Simulation summary

Formula	Space group	System	Functional	Remark	Average volume per atom [A^3/atom]	experiment
Cu3SbTe4	Fmm2, orthorhombic	atomic ordering with I-4 symmetry	PBEsol	-	27.2	-
M'-type LuTaO4	-	(100)-plane biaxial strain: -2%	PET-MAD-S 1.6 (machine-learned potential)	-	11.5	unstrained LuTaO4 (P2/c): volume = 11.92 Å³/atom (diffraction)
Au2Si	Fm-3m, cubic	-	PBEsol	-	17.8	-
IrRu5	Cmmm, orthorhombic	(001)-plane biaxial strain: -3%	PBEsol	-	13.0	-
K2HgSnSe4	I-42m, tetragonal	-	LDA	-	26.2	volume = 28.27 Å³/atom (diffraction)
Au2PbSb	P4/mmm, tetragonal	-	r²SCAN	-	24.3	-
PbZrO3	Amm2, orthorhombic	-	AM05	-	14.5	volume = 14.36 Å³/atom (diffraction)
ZnTe	Pnma, orthorhombic	under 0.5 GPa pressure	PET-OMAD-S+D3(BJ) (machine-learned potential)	doubtful: it relaxed to a cell whose proportions differ from the given one's by over 8%	25.6	ZnTe (F-43m) at ambient pressure: volume = 28.08 Å³/atom (diffraction)
Mg2CdZnTe4	Cm, monoclinic	-1% uniaxial deformation along [001]	HSE06	-	32.8	-
USiS	P4/nmm, tetragonal	(001)-plane biaxial strain: +2.4%	r²SCAN	doubtful	20.9	unstrained USiS (P4/nmm): volume = 19.59 Å³/atom (diffraction)
PbTe	P63/mmc, hexagonal	initialized in the wurtzite phase	GFN1-xTB (tight binding)	-	37.8	PbTe (Fm-3m): volume = 33.73 Å³/atom (diffraction)
Fe8Co3Pt2Ni3	Amm2, orthorhombic	-	PBEsol	-	11.5	-
α-NiMoO4	-	(001)-plane biaxial strain: +0.8%	r²SCAN	-	12.2	-
Ag2MgI4	Cmmm, orthorhombic	-	HSE06	-	32.7	-
Sc3InGaN5	Imm2, orthorhombic	(001)-plane biaxial strain: -3%	HSE06	-	10.8	-
CuAuBi2Te6	Cm	-	HSE06	-	33.5	-
WZn7	Fm-3m, cubic	-	LDA	-	13.5	-
MoCu12	Im-3, cubic	-	r²SCAN	-	12.5	-
Sr3Fe3Si2SbO14	P321	spins parallel	WC	-	13.3	-
C28H16N2	C2/c, monoclinic	under 1.5 GPa pressure	rVV10	-	9.2	C28H16N2 (C2/c) at ambient pressure: volume = 10.38 Å³/atom (190 K, diffraction)
Co2Pt3	C2/m, monoclinic	-	MACE-MPA-0 (machine-learned potential)	-	14.0	-
HgCdSeTe	Fmm2	-	PBEsol	-	31.4	-
BaIrRh2In4	R-3m, rhombohedral	(11-20)-plane biaxial strain: +1.5%	PBEsol	-	22.5	-
In3Al2N4As	Imm2	+0.8% biaxial strain in the (001) plane	PBEsol	-	15.4	-
ZnTiO3	Pnma, orthorhombic	-	r2SCAN+SOC	-	9.9	-
Ni5Si	Cmmm	no spin	PBEsol	-	10.3	-
Zr4AsSe5	C2/m	-	PBEsol	-	22.8	-
chalcopyrite MgSiAs2	-	(100)-plane biaxial strain: -4.5%	r²SCAN	-	22.2	-
NbMoAl6	P4/mmm, tetragonal	-	r2SCAN+SOC	-	15.3	-
Ga7P5As2	I-4m2, tetragonal	-	GFN1-xTB (tight binding)	-	22.9	-
Sn2PtS6	C2/m, monoclinic	-	PET-OMat-S+D3(BJ) (machine-learned potential)	-	20.7	-
Cd2Zn3Ga3	R32, rhombohedral	(0001)-plane biaxial strain: +1%	PBEsol	-	17.6	-